First-principles data

Task: estimate the r2SCAN result for copper titanium fluoride (CuTiF$_{6}$) (space group P-31c).
Answer: V/N 11.9 Å3/atom

Q: What does r2SCAN give for InB2NSb2 (space group P3m1)?
A: The V/N is 17.6 Å3/atom.

Q: What does PET-OMat-S (machine-learned potential) give for intermetallic Ti$_{3}$Cu$_{4}$ (space group I4/mmm) (biaxially strained by +1.2% in the (001) plane)?
A: The V/N is 14.2 Å3/atom.
Measurements on unstrained Ti3Cu4 (I4/mmm) find a volume of 13.86 Å³/atom (diffraction).

Task: estimate the SevenNet-l3i5 (machine-learned potential) result for lead cadmium selenide (PbCdSe$_{2}$) (space group P3m1) (at 6 gigapascals).
Answer: V/N 30.0 Å3/atom

Q: What does LDA give for cobalt arsenide (Co$_{2}$As) (space group I4/mmm)?
A: The V/N is 12.2 Å3/atom.
Measurements on Co2As (P-62m) find a volume of 12.40 Å³/atom (diffraction).

Q: What does PBEsol give for HgZn3Se3Te (space group R3m)?
A: The V/N is 25.3 Å3/atom.

Q: What does r2SCAN give for potassium calcium iodide (K$_{2}$CaI$_{4}$) (space group I4/mmm)?
A: The V/N is 47.6 Å3/atom.

Q: What does SevenNet-l3i5 (machine-learned potential) give for strontium lanthanum tin oxide (SrLa$_{2}$SnO$_{6}$) (space group R-3)?
A: The V/N is 16.2 Å3/atom.

Q: What does HSE12 give for hafnium zirconium iron arsenide (Hf$_{4}$Zr$_{2}$FeAs$_{2}$) (space group Amm2)?
A: The V/N is 18.9 Å3/atom.

Q: What does r2SCAN give for intermetallic Co$_{10}$Au$_{2}$In$_{3}$Bi (space group Pmmm)?
A: The V/N is 14.8 Å3/atom.

Q: What does rev-vdW-DF2 give for Bi$_{2}$OS$_{2}$ (space group P4/nmm)?
A: The V/N is 22.0 Å3/atom.

Task: estimate the r2SCAN result for intermetallic Ti$_{6}$PtIn (space group Pm-3) (at 1.5 gigapascals).
Answer: V/N 16.6 Å3/atom

Task: estimate the PBEsol result for chromium selenide (Cr$_{3}$Se$_{4}$) (space group P-1).
Answer: V/N 17.8 Å3/atom

Q: What does HSE06 give for BiC$_{2}$La$_{6}$Sb (space group Fm-3m)?
A: The V/N is 28.1 Å3/atom.

Task: estimate the SOGGA result for intermetallic V$_{4}$Ni (space group Fmmm).
Answer: V/N 12.3 Å3/atom

Q: What does PET-MAD-S 1.6 (machine-learned potential) give for C$_{2}$N$_{2}$NbTi$_{3}$ (space group R-3m)?
A: The V/N is 10.2 Å3/atom.

Q: What does LDA give for intermetallic NpCo$_{2}$ (space group R-3m)?
A: The V/N is 12.6 Å3/atom.
Experimentally, NpCo2 (Fd-3m) has a volume of 14.56 Å³/atom (diffraction).

Q: What does PET-OMat-S (machine-learned potential) give for AlAs2GaN4 (space group I-4)?
A: The V/N is 13.4 Å3/atom.

Task: estimate the PBEsol result for intermetallic Ni$_{2}$CuSn$_{4}$ (space group R-3m).
Answer: V/N 18.4 Å3/atom

Task: estimate the PET-OMat-S (machine-learned potential) result for intermetallic Mg$_{2}$Co$_{2}$Ga (space group Immm).
Answer: V/N 15.4 Å3/atom

Task: estimate the CHGNet 0.3.0 (machine-learned potential) result for AsIn$_{2}$O$_{8}$V (space group I-4).
Answer: V/N 11.4 Å3/atom

Task: estimate the HSE06 result for rubidium ytterbium oxide (RbYbO$_{2}$) (space group R-3m).
Answer: V/N 16.2 Å3/atom
Experiment gives it a volume of 16.15 Å³/atom (diffraction).

Task: estimate the PBEsol result for Hf8V3CrIr4 (space group Pm-3m).
Answer: V/N 16.8 Å3/atom

Task: estimate the MACE-MPA-0 (machine-learned potential) result for intermetallic AgHg$_{5}$Cu (space group I4mm).
Answer: V/N 21.7 Å3/atom

Q: What does r²SCAN+D3(BJ) give for SSe$_{5}$Sn$_{2}$V (space group P3m1)?
A: The V/N is 23.9 Å3/atom.

Task: estimate the PBEsol result for magnesium vanadium fluoride (MgVF$_{6}$) (space group C2/m) (C2/m-type order, 56% pairs of dissimilar atoms).
Answer: V/N 13.5 Å3/atom

Q: What does HSE06+D3 give for Zr3PtS6Se2 (space group P3m1) (-1.5% biaxial strain in the (0001) plane)?
A: The V/N is 22.7 Å3/atom.

Task: estimate the GAM result for stannite-type CdCu$_{2}$GeTe$_{4}$ (uniaxially strained by +1% along [001]).
Answer: V/N 31.7 Å3/atom

Task: estimate the HSE06+D3 result for CS2 (space group Cmce) (at 1 GPa).
Answer: V/N 25.0 Å3/atom

Task: estimate the rev-vdW-DF2 result for Ga$_{2}$Ge$_{2}$Te$_{5}$ (space group P-3m1) (biaxially strained by +0.5% in the (0001) plane).
Answer: V/N 27.3 Å3/atom

Q: What does r2SCAN give for intermetallic BaSr$_{2}$Zn$_{4}$ (space group Immm)?
A: The V/N is 30.1 Å3/atom.

Task: estimate the PET-OMat-S (machine-learned potential) result for palladium boride (Pd$_{2}$B) (space group I4/mcm).
Answer: V/N 12.0 Å3/atom
In the lab, Pd2B (Pnnm) shows a volume of 12.47 Å³/atom (diffraction).